First-principles data

When In$_2$Ca$_3$As$_4$ in No. 58 is calculated with r²SCAN, the calculated lowest direct bandgap is 0.67 eV.
When uranium trioxide in No. 63 is calculated with r2SCAN+rVV10, the calculated band-gap energy is 2.25 eV. Measurements on UO3 (Pm-3m) find a band gap of 2.17 eV (experimental value quoted from Idriss).
We ran r²SCAN on Li3Rh2In3 in I-42d and found that its magnetization M is 0.00 μ_B/atom.
When PdRbTe in No. 129 is calculated with r2SCAN+rVV10, the calculated band-gap energy is 0.00 eV.
When TiAlKO$_4$ in No. 159 is calculated with HSE, the calculated lowest direct bandgap is 5.97 eV, the density ρ is 2.54 g/cm3 and the formation energy ΔE$_{cp}$ relative to the most competing phases is -13 meV per atom.
We ran r²SCAN on PdY$_2$Ge$_6$ in No. 38 and found that its ΔH$_f$ is -0.53 eV/atom.
When Cu$_2$BiNaO$_4$ in No. 44 is calculated with r²SCAN, the ΔH$_f$ is -1.04 eV/atom.
When Mn$_3$Li$_2$O$_2$F$_4$ in No. 5 is calculated with r2SCAN+U, the density ρ is 3.70 g/cm3 and the formation energy ΔE$_{cp}$ relative to the most competing phases is 83 meV per atom.
We ran r²SCAN on LiNdO2 in R-3m and found that its density ρ is 5.55 g/cm3 and its formation energy ΔE$_{cp}$ relative to the most competing phases is 190 meV per atom.
When GdRhIn in P-62m is calculated with r²SCAN, the modulus of rigidity is 32 GPa and the Young's modulus is 86 GPa.
We ran r²SCAN on ThCs$_2$I$_3$Cl$_3$ in No. 4 and found that its calculated lowest direct bandgap is 3.94 eV.
When NpPdTe in No. 194 is calculated with GGA-PBE, the atomic volume is 23.5 Å^3/atom.
When NiLiF$_3$ in No. 62 is calculated with r²SCAN, the atomic volume is 9.9 Å^3/atom.
We ran r2SCAN+U on MoYSr$_2$O$_6$ in No. 12 and found that its maximum local moment m$_{max}$ is 0.52 Bohr magnetons, its magnetisation μ$_{0M}$ is 0.00 T and its energy of the lowest non-ferromagnetic order relative to the ferromagnetic state is -11 meV per magnetic atom.
When NiMnS2 in R3m is calculated with r2SCAN+rVV10, the energy gain from the polar distortion is -110.1 meV per atom and the barrier height ΔE for switching the polarization from +P to −P is 23.8 meV per atom.
We ran r²SCAN on SnCuLa$_2$O$_6$ in No. 14 and found that its ΔH$_f$ is -2.61 eV/atom.